DFT results

Task: estimate the optB88-vdW result for MgSiSb2 (space group R3m, rhombohedral) (remark: doubtful: it includes the strain energy of another functional's geometry).
Answer: ΔE_f 0.07 eV/atom

Q: What does DFT (PBE) give for hexagonal Mg2Ni (remark: doubtful: it includes the strain energy of another functional's geometry)?
A: The ΔE_f is -0.16 eV/atom.
In experiments on Mg2Ni (P6222), the formation enthalpy is -36.3 kJ/mol (calorimetry).

Q: What does DFT (PBEsol) give for LaAgTa2O7 (space group I-4m2, tetragonal)?
A: The ΔE_f is -2.70 eV/atom.

Q: What does DFT-LDA give for Mo2W2Se5Te3 (space group P3m1, trigonal) (remark: doubtful: it includes the strain energy of another functional's geometry)?
A: The ΔE_f is -0.41 eV/atom.

Q: What does optB86b-vdW give for Sn6SSe2Te3 (space group C2, monoclinic) (remark: doubtful: it includes the strain energy of another functional's geometry)?
A: The ΔE_f is -0.40 eV/atom.

Task: estimate the PBE+D3(BJ) result for hawleyite (cadmium(II) sulfide).
Answer: ΔE_f -0.68 eV/atom
Experimentally, it has a formation enthalpy of -148 kJ/mol (give or take 0.022, at 298 K, by oxide melt solution calorimetry).

Task: estimate the DFT (r2SCAN) result for KBiZr2O6 (space group P4/mmm) (remark: doubtful: it includes the strain energy of another functional's geometry).
Answer: ΔE_f -2.79 eV/atom

Q: What does DFT (PBE) give for HfTiGe2O8 (space group I-4m2)?
A: The ΔE_f is -2.32 eV/atom.

Task: estimate the revTPSS result for AlB2As2P (space group P3m1, trigonal) (remark: doubtful: it includes the strain energy of another functional's geometry).
Answer: ΔE_f 0.00 eV/atom

Q: What does DFT (PBEsol) give for CdSe (space group Fm-3m)?
A: The ΔE_f is -0.48 eV/atom.
In experiments on CdSe (α, P63mc), the formation enthalpy is -142.3 kJ/mol (298.15 K, third law evaluation, transpiration vapour pressure).

Task: estimate the DFT (PBEsol) result for Cs2TaNbO6 (space group P4/mmm, tetragonal).
Answer: ΔE_f -2.46 eV/atom

Q: What does SevenNet-0 (machine-learned potential) give for lead scandium tantalum oxide (space group P4/mmm, tetragonal)?
A: The ΔE_f is -2.36 eV/atom.

Task: estimate the MACE-MPA-0 (machine-learned potential) result for GaAl3Se4 (space group I-42m).
Answer: ΔE_f -0.36 eV/atom

Task: estimate the DFT (PBE) result for La3Cr2Ga7 (space group Cmmm, orthorhombic).
Answer: ΔE_f -0.34 eV/atom

Task: estimate the DFT (r2SCAN) result for MgAl2HfO6 (space group R32, rhombohedral).
Answer: ΔE_f -3.24 eV/atom

Task: estimate the PBE+U result for EuNdTbO4 (space group Pnma, orthorhombic).
Answer: ΔE_f -3.63 eV/atom